DFT results

Formula, Space group, System, Functional, Remark, Result, lab value
CdMg2As2, P-3m1, -, DFT-PBE, -, computed smallest direct gap 0.194 eV, -
CrTiCN, Pmmm, [010]–[001] shear strain: +4.5%, DFT-PBE, -, net spin moment 0.00 μB/atom, -
CoAgAlSb, Pmn2₁, -, DFT-PBEsol, -, computed electronic band gap 0.00 eV, -
ordered W₀.₃₇₅Mo₀.₆₂₅N, Pmm2, "Pmm2 ordering, 44% unlike pairs", DFT (LDA), -, heat of formation -0.73 eV atom⁻¹, -
ordered Sr₀.₅Ca₀.₅F₂, R3̄m, -, DFT-PBEsol, -, computed smallest direct gap 6.766 eV, -
ordered Ge₀.₂₅Si₀.₇₅O₂, C2, uniaxial strain ε = -2.4% along [100], DFT (LDA), -, computed electronic band gap 4.49 eV, -
boron monophosphide, Fmm2, -, GFN1-xTB (tight binding), -, average volume per atom 16.1 Å^3/atom, BP (F-43m): volume 11.68 Å³/atom (diffraction)
Ba₈Sb₄OH₂, I4/mmm, "+2.4% equibiaxial strain in (001), other strain components zero", DFT-PBEsol, -, mean nearest-neighbour (NN) spacing 2.936 Å; shortest Sb nearest-neighbour distance 3.406 Å; largest Sb–ligand distance in the first coordination shell 4.180 Å, -
L12 YIn₃, -, -, DFT-r2SCAN, -, mean density of states in a window of roughly ±0.2 eV centred on E_F 0.453 states/eV per atom; G_H 28.11 GPa; Hill Young's modulus E_H 73.00 GPa; C11 97.21 GPa; C12 41.92 GPa; C44 28.43 GPa, -
ordered Ta₀.₅Nb₀.₅VO₅, Pm, "(100) biaxial strain, ε = +0.5%", DFT-PBE, -, a-axis length 5.497 Å; unit-cell edge length b 3.470 Å; lattice parameter c 11.93 Å; ρ_calc 3.910 g cm⁻³; mean nearest-neighbour (NN) spacing 1.788 Å; shortest V nearest-neighbour distance 1.640 Å, -
V₂SeP, P6̄m2, -, DFT-PBEsol, -, mean density of states in a window of roughly ±0.2 eV centred on E_F 0.658 states/eV per atom; Fermi velocity averaged over the Fermi surface 3.005 10⁵ m/s, -
stannite AZTS, -, "(110) biaxial strain, ε = -1.5%", optB88-vdW, -, energy relative to the unstrained structure 3.031 meV per atom; mean biaxial stress (tension positive) -1.341 GPa, -
ordered Ge₁.₅Si₁.₅N₄, Pm, "(001) biaxial strain, ε = +1.5%", DFT-PBEsol, -, computed smallest direct gap 3.190 eV, -
yttrium orthotantalate, P4̄m2, -, BLYP, doubtful, CBM effective mass 0.68 m_0, -
ordered In₀.₅Ga₀.₅AlO₃, R3, "R3 ordering, 88% unlike pairs", DFT-PBEsol, -, average volume per atom 9.8 Å^3/atom, -
cubic SnHfO₃, -, -, MACE-MPA-0 (machine-learned potential), without LO-TO splitting, highest Γ-point phonon frequency 552 cm-1, -
SrMgHfTiO₆, Pmmm, -, DFT-PBE, -, CBM effective mass 0.42 m_0, -
tetragonal bismuthyl chloride, -, -, PBE+D3(BJ), -, average volume per atom 18.6 Å^3/atom, volume 18.59 Å³/atom (diffraction)
Pb₂ZrSnO₆, Amm2, "(100) biaxial strain, ε = -2.25%", DFT-PBE, -, orientationally averaged effective hole mass (harmonic average) 0.532 m_0, -
zinc-blende AlP, F-43m, -, BLYP+D3(BJ), -, average volume per atom 20.5 Å^3/atom, -
Ta₃WVC₅, Imm2, -, DFT-PBEsol, -, a-axis length 3.089 Å; unit-cell edge length b 4.372 Å; lattice parameter c 15.47 Å; ρ_calc 13.32 g cm⁻³; mean nearest-neighbour (NN) spacing 2.167 Å, -
rutile tin(IV) oxide, -, -, DFT-HSE06, -, computed smallest direct gap 2.656 eV, band gap 3.5 eV (approximate)
ordered Cd₀.₅Zn₀.₅S, P4̄m2, at the lattice parameters of CdZnSe₂, PBE0, -, computed smallest direct gap 2.855 eV, -
MoAl₂, P4/mmm, "(001) biaxial strain, ε = -0.75%", EAM (force field), -, min. optical phonon freq. at Γ (imag. as negative) -56.60 cm-1, -